Simulation summary

## triclinic K16Na16(TeSO2)(TeO3)15 (P1, #1)
hybrid DFT (HSE06) results
theoretical band gap Eg: 4.5 eV

## monoclinic Li6V2O7 (C2/c, #15)
hybrid DFT (HSE06) results
theoretical band gap Eg: 2.5 eV

## Mg3N2 (Pmma)
hybrid DFT (HSE06) results
theoretical band gap Eg: 2.4 eV
lab value: Mg3N2 (Ia-3): band gap 2.8 eV

## Hg8Cd7WTe8S8 (P1)
hybrid DFT (HSE06) results
theoretical band gap Eg: 0.6 eV

## tetragonal GaSnSbO6 (P4_2nm, #102)
DFT (r2SCAN) results
theoretical band gap Eg: 1.9 eV

## triclinic LaY35Mo6O72 (P1, #1)
DFT (r2SCAN) results
theoretical band gap Eg: 2.6 eV

## tetragonal Al2GeTe (I-42d, #122)
r2SCANh results
theoretical band gap Eg: 1.8 eV

## Sr3SbBO3 (P63/mmc)
an optimally tuned hybrid with spin-orbit coupling results
theoretical band gap Eg: 3.5 eV

## triclinic ordered CaTa0.125Nb0.875O4 (P1, #1)
G0W0 with spin-orbit coupling results
theoretical band gap Eg: 5.4 eV

## 1T-tantalum disulphide
r2SCAN+D4 results
theoretical band gap Eg: 0.0 eV

## orthorhombic Ca2SnSe4 (Pnma, #62)
DFT (r2SCAN) results
theoretical band gap Eg: 2.2 eV

## AgPdZr2F11 (C2/m)
hybrid DFT (HSE06) results
theoretical band gap Eg: 3.2 eV